As measured, ZrNiSn (F-43m) has a shear modulus of 75.1 GPa (half-Heusler, isotropic polycrystal, printed as c44, RUS), a Young's modulus of 214 GPa (half-Heusler, polycrystal, RUS) and a Poisson's ratio of 0.249 (half-Heusler, polycrystal, hot-pressed). BLYP predicts that half-Heusler zirconium nickel tin (F-43m) has a rigidity modulus μ of the isotropic aggregate of 63.5 GPa, an isotropic Young's modulus of 159 GPa, an orientation-averaged Poisson's ratio of 0.254, a C11 of 201 GPa, a C12 of 61.2 GPa and a C13 of 61.2 GPa.
vdW-DF-cx gives lead hafnate (Pbam) a rigidity modulus μ of the isotropic aggregate of 77.2 GPa, an isotropic Young's modulus of 196 GPa, an orientation-averaged Poisson's ratio of 0.267, a C11 of 217 GPa, a C12 of 99.8 GPa and a C13 of 64.0 GPa.
PBE0 gives LaVI5O16 (P21/c) an E_f of -0.93 eV atom⁻¹.
When Ta (Im-3m) is measured, the longitudinal speed of sound is 4.16 km/s (polycrystal), the transverse speed of sound is 2 km/s (293 K) and the Debye temperature is 245 K (bcc, 298 K). vdW-DF2 gives Ta (Im-3m) a longitudinal sound speed c_l of 4.05 km s⁻¹, a v_T of 1.88 km s⁻¹ and a Debye temperature T_D of 235 K.
As measured, Au (Fm-3m) has a volume of 16.88 Å³/atom (293 K, diffraction). OFR2 gives Au (Fm-3m) a V/N of 17.2 A^3/atom.
In the lab, EuS (Fm-3m) shows a zone-centre LO phonon of 278 cm⁻¹ (cubic, 2 K, IR measurement). r²SCAN+D4 predicts that rock-salt EuS (Fm-3m) (remark: the same as without the splitting, since it is a metal in r²SCAN+D4) has a highest zone-centre mode frequency (LO/TO splitting included) of 201 1/cm.
Measurements on MgTe (P63mc) find a volume of 32.42 Å³/atom (diffraction). BEEF-vdW gives wurtzite MgTe (P63mc) a V/N of 35.1 A^3/atom.
PBEsol predicts that alpha-beryllium chloride has a computed minimum vertical gap between the valence and conduction bands of 6.47 eV.
Measurements on SnTe (Fm-3m) find a volume of 31.11 Å³/atom (diffraction). HSEsol gives rock-salt tin telluride a V/N of 31.0 A^3/atom.
Experimentally, PtHg (P4/mmm) has a = 2.971, c = 3.825 Å (diffraction). OFR2 gives L10 PtHg a unit-cell edge length a of 2.983 Å and a cell parameter along the c axis of 3.888 Å.
As measured, Ba2YCu4O8 (Cmmm) has a = 3.842, c = 27.235 Å (orthorhombic Y124, Ammm, ceramic, Ammm setting, X-ray diffraction, on the paper's own axes). optB86b-vdW predicts that Y-124 (Y124) has a unit-cell edge length a of 3.887 Å, a length of lattice vector b of 27.012 Å and a cell parameter along the c axis of 3.838 Å.
Experiment gives IrSn2 (Fm-3m) a volume of 21.22 Å³/atom (diffraction). r²SCAN+rVV10 gives IrSn2 (Fm-3m) a V/N of 21.3 A^3/atom.
MS2 predicts that CsCl-type TmCd has a longitudinal sound speed c_l of 3.38 km s⁻¹, a v_T of 1.80 km s⁻¹ and a Debye temperature T_D of 201 K.
As measured, Cs2CdGe3Se8 (P212121) has a band gap of 2.49 eV (orthorhombic). r²SCAN0 predicts that Cs2CdGe3Se8 (P212121) has a computed minimum vertical gap between the valence and conduction bands of 3.53 eV.
Experiment gives AlN (P63mc) a band gap of 6.2 eV (2H, 300 K). G0W0 from HSE06 gives wurtzite aluminum nitride (P6_3mc) (on the r2SCAN structure) a computed minimum vertical gap between the valence and conduction bands of 6.65 eV.
revPBE+D3 predicts that TlCr5Se8 (C2/m) (remark: D3 may have made this false) has a spin magnetic moment of Cr of 2.73 Bohr magnetons.